{"formula": "NbW", "sg": "Pm-3m, No. 221", "xc": "GGA-PBEsol", "cell volume per atom [Å^3/atom]": 16.5}
{"formula": "LiVF4", "sg": "I41md", "xc": "GGA-PBEsol", "cell volume per atom [Å^3/atom]": 10.7}
{"formula": "KTaO3 (potassium tantalate)", "sg": "Pm-3m, No. 221", "case": "(111) in-plane biaxial strain of +1.6%", "xc": "GGA-PBEsol", "cell volume per atom [Å^3/atom]": 13.0, "lab value": "unstrained KTaO3 (Pm-3m): volume = 12.69 Å³/atom (298 K, diffraction)"}
{"formula": "Ru2RhPt", "sg": "P3m1, No. 156", "xc": "SevenNet-0 (machine-learned potential)", "cell volume per atom [Å^3/atom]": 14.5}
{"formula": "CuGa2SiN4", "sg": "P-6m2, No. 187", "case": "(0001) in-plane biaxial strain of +2.25%", "xc": "GGA-PBEsol", "cell volume per atom [Å^3/atom]": 10.6}
{"formula": "LiCaGaAs2", "sg": "P3m1, No. 156", "case": "(0001) in-plane biaxial strain of -1.2%", "xc": "SevenNet-l3i5+D3(BJ) (machine-learned potential)", "cell volume per atom [Å^3/atom]": 20.2}
{"formula": "Si (silicon)", "xc": "MACE-MPA-0 (machine-learned potential)", "cell volume per atom [Å^3/atom]": 20.4, "lab value": "volume = 20.02 Å³/atom (298 K, diffraction)"}
{"formula": "ZrTi2NiSi4", "sg": "Pm, No. 6", "xc": "PET-OMat-S (machine-learned potential)", "cell volume per atom [Å^3/atom]": 15.0}
{"formula": "MoP (molybdenum phosphide)", "sg": "P-6m2, No. 187", "case": "(0001) in-plane biaxial strain of -2.4%", "xc": "SevenNet-l3i5 (machine-learned potential)", "cell volume per atom [Å^3/atom]": 14.2, "lab value": "unstrained MoP (P-6m2): volume = 14.35 Å³/atom (diffraction)"}
{"formula": "ordered Ta0.5Nb0.5Sb", "sg": "Imm2, No. 44", "xc": "r²SCAN", "cell volume per atom [Å^3/atom]": 21.3}
{"formula": "t-zirconia", "case": "uniaxially strained by +1% along [110]", "xc": "rigid-ion Morse (force field)", "remark": "doubtful", "cell volume per atom [Å^3/atom]": 11.1, "lab value": "unstrained ZrO2 (P42/nmc): volume = 11.13 Å³/atom (diffraction)"}
{"formula": "ordered GaP0.2As0.8", "sg": "R3m, No. 160", "case": "(0001) in-plane biaxial strain of +0.5%", "xc": "GGA-PBEsol", "cell volume per atom [Å^3/atom]": 22.3}
{"formula": "B2 MgAg", "sg": "Pm-3m, No. 221", "case": "uniaxially strained by +3% along [110]", "xc": "GGA-PBE", "cell volume per atom [Å^3/atom]": 18.8, "lab value": "unstrained MgAg (Pm-3m): volume = 16.85 Å³/atom (diffraction)"}
{"formula": "In3As2Sb", "sg": "Cm, No. 8", "xc": "GGA-PBEsol", "cell volume per atom [Å^3/atom]": 30.3}
{"formula": "Ba2BiNbO6", "sg": "Amm2, No. 38", "xc": "r²SCAN", "cell volume per atom [Å^3/atom]": 16.9}
{"formula": "Ga3B3N5As", "sg": "Cm", "xc": "GGA-PBE", "cell volume per atom [Å^3/atom]": 11.6}
{"formula": "ScAgBr4", "sg": "P2/m, No. 10", "xc": "PET-MAD-S 1.6+D3(BJ) (machine-learned potential)", "cell volume per atom [Å^3/atom]": 28.3}
{"formula": "ordered TiGe0.25Si0.75", "sg": "R3, No. 146", "xc": "DFT-LDA", "cell volume per atom [Å^3/atom]": 14.7}
{"formula": "In3Na5O4", "sg": "Cmmm, No. 65", "case": "at 5 GPa", "xc": "GGA-PBEsol", "cell volume per atom [Å^3/atom]": 15.5}
{"formula": "Co2Ni3Si10", "sg": "I4/mmm, No. 139", "case": "(001) in-plane biaxial strain of -1.5%", "xc": "GGA-PBEsol", "cell volume per atom [Å^3/atom]": 12.5}
{"formula": "Ge3N4 (germanium nitride)", "sg": "I-43d, No. 220", "xc": "PET-OMAD-S (machine-learned potential)", "cell volume per atom [Å^3/atom]": 11.3}
{"formula": "ordered Cd0.5Zn0.5Se0.5Te0.5", "sg": "P3m1, No. 156", "case": "(0001) in-plane biaxial strain of +0.5%", "xc": "Stillinger-Weber (force field)", "cell volume per atom [Å^3/atom]": 28.0}
{"formula": "ordered Sc2Se1.5Te1.5", "sg": "C2, No. 5", "xc": "PET-OMAD-S (machine-learned potential)", "cell volume per atom [Å^3/atom]": 25.3}
{"formula": "V3Sb7", "sg": "Im-3m", "xc": "r²SCAN", "cell volume per atom [Å^3/atom]": 21.8}
{"formula": "GePb2O6", "sg": "C2, No. 5", "xc": "GGA-PBEsol", "cell volume per atom [Å^3/atom]": 13.2}
{"formula": "ordered In0.5Ga0.5N", "sg": "P3m1, No. 156", "xc": "GFN1-xTB (tight binding)", "cell volume per atom [Å^3/atom]": 15.0}
{"formula": "rocksalt scandium nitride", "sg": "Fm-3m, No. 225", "xc": "GGA-PBEsol", "cell volume per atom [Å^3/atom]": 11.2, "lab value": "volume = 10.94 Å³/atom (diffraction)"}
{"formula": "CoPd2Ni", "sg": "P4/mmm, No. 123", "xc": "EAM (force field)", "cell volume per atom [Å^3/atom]": 13.2}
{"formula": "Mo6RuNi", "sg": "Pm-3, No. 200", "case": "uniaxially strained by -1.5% along [001]", "xc": "PET-OMat-S (machine-learned potential)", "cell volume per atom [Å^3/atom]": 14.9}
{"formula": "Ruddlesden-Popper strontium orthotitanate", "sg": "I4/mmm, No. 139", "xc": "rigid-ion Morse (force field)", "cell volume per atom [Å^3/atom]": 13.8, "lab value": "volume = 13.58 Å³/atom (diffraction)"}
{"formula": "AuPd3In4", "sg": "P3m1", "xc": "MACE-MPA-0 (machine-learned potential)", "cell volume per atom [Å^3/atom]": 20.3}
{"formula": "ordered Cd0.2Zn0.8O", "sg": "R3m, No. 160", "xc": "GGA-PBE", "cell volume per atom [Å^3/atom]": 13.2}